As measured, WSe2 (P63/mmc) has a smallest direct gap of 1.62 eV (300 K, piezoreflectance). We ran HISS on 3R-WSe2 and found that its computed min. direct gap is 2.102 eV.